r²SCAN gives the (011) surface of Li12Mg5Zn4S15 in Imm2 (remark: may be polar) a γ_surf of 0.61 J m⁻².

r2SCAN+U+rVV10 gives Ti2Sn2F15 in P1 a shear modulus of elasticity of 13 GPa and a Young's modulus of 30 GPa.

r²SCAN gives LuZrGa4 in I-4m2 a cell volume per atom of 18.4 Å³ per atom.

r²SCAN gives Mn3Ga2C in P4132 a density of 7.40 g/cm³, a formation energy ΔEcp relative to the most competing phases of 47 meV/atom, a cohesive energy of 3.98 eV/atom and a DOS at the Fermi level of 0.27 per eV per atom.

r2SCAN+rVV10 gives RbPt2IrSe6 in C2/m a density of 6.63 g/cm³, a formation energy ΔEcp relative to the most competing phases of 2 meV/atom and a cohesive energy of 4.28 eV/atom.

r²SCAN predicts that CsDyIr4Ge4 in P4/mmm has a cell volume per atom of 21.4 Å³ per atom.

r2SCAN+rVV10 predicts that the (111) facet of Zr4Ni4SnGe3 in P-43m (non-spin-polarized) has a γ_surf of 2.21 J m⁻².

r²SCAN predicts that ScTc in Pm-3m has an enthalpy of formation of -0.02 eV/atom.

r²SCAN gives NaPdSn in Pnma a cell volume per atom of 21.8 Å³ per atom.

r²SCAN predicts that Ni2InSb in P-6m2 has a bulk modulus B of 121 GPa.

r²SCAN predicts that Sc2HfGeSe6 in C2/m has a theoretical energy band gap of 1.39 eV.

GGA-PBEsol gives L21 LaCu2In a cell volume per atom of 19.4 Å³ per atom. In the lab, it shows a volume of 20.04 Å³/atom (diffraction).

r2SCAN+rVV10 gives Be2AlSbTe2 in Cc a density of 4.74 g/cm³, a formation energy ΔEcp relative to the most competing phases of 49 meV/atom and a cohesive energy of 3.56 eV/atom.

r²SCAN gives Y7V8O24 in P1 a largest atom-resolved magnetic moment of 1.41 μ_B, a saturation magnetisation μ_0M_s of 0.00 T and an E(lowest non-FM order) − E(FM) of -4 meV per magnetic atom.

HSEsol gives Cs12Ag6Bi5AuCl36 in P-1 a density of 4.33 g/cm³ and a formation energy ΔEcp relative to the most competing phases of 9 meV/atom.

r²SCAN predicts that Fe5GeB2 in I4/mcm has a theoretical energy band gap of 0.00 eV.

GGA-PBEsol predicts that Ni4GeSi7 in P-43m has a bulk modulus B of 154 GPa.

r2SCAN+rVV10 gives CsHf20HTe8 in Pm (no spin) an enthalpy of formation of -0.50 eV/atom.

r2SCAN+rVV10 gives Cu3AuTe2 in I4132 a cell volume per atom of 19.1 Å³ per atom.

r2SCAN+U predicts that La2Mo2O7 in Pnnm has a largest atom-resolved magnetic moment of 0.85 μ_B, a saturation magnetisation μ_0M_s of 0.00 T and an E(lowest non-FM order) − E(FM) of -181 meV per magnetic atom.

r2SCAN+rVV10 predicts that the (001) facet of Ag2MgSiSe4 in I-42m has an ionization potential of 5.15 eV.

HSE06, as a correction to r2SCAN+rVV10 predicts that the (100) facet of Ti3Nb2WO14 in C2/m has a HSE06 ionization potential of 9.85 eV and a HSE06 electron affinity of the most stable surface of 7.06 eV.

the study of doping limits (r2SCAN, against HSE06's band edges) gives Mg2PtO4 in Imma a VBM-referenced Fermi energy at the hole-doping limit of 0.35 eV, an n-type doping limit below the conduction band minimum of 0.90 eV and a min(n-type doping limit below CBM, p-type doping limit above VBM) of 0.35 eV.

r²SCAN predicts that CsTi6C4O4 in P21/m has an enthalpy of formation of -1.93 eV/atom.

r2SCAN+rVV10 predicts that Ra5Hg3Sb in Cmmm has a magnetization M of 0.00 μ_B/atom.

r2SCAN+U gives AgVO4 in C2/c a cell volume per atom of 16.2 Å³ per atom.

r²SCAN gives Y2OSe2 in Pnma a cell volume per atom of 22.0 Å³ per atom.

r2SCAN+rVV10 predicts that AlGeAsO6 in Pc has a magnetization M of 0.00 μ_B/atom.

r²SCAN predicts that Nb3VCo2Ni2Sn4 in Cmm2 has an enthalpy of formation of -0.23 eV/atom.

r²SCAN predicts that a single copper impurity atom in TaMoC in P31m has a solution energy of Cu of 1.40 eV, a Cu dissolution enthalpy under solute-saturated conditions of 1.40 eV, a Cu impurity relaxation volume Ω_rel of -3.1 Å³ and an excess of the dissolution enthalpy at saturation over its element-referenced value of 0.00 eV.

r²SCAN gives the (0001) facet of Zr5Bi3 in P63/mcm a ΔE_ads of undissociated CH4 at the r²SCAN level of -0.20 eV.

r2SCAN+rVV10 predicts that LiMo3Re3Te8 in P1 has a shear modulus of elasticity of 24 GPa and a Young's modulus of 63 GPa.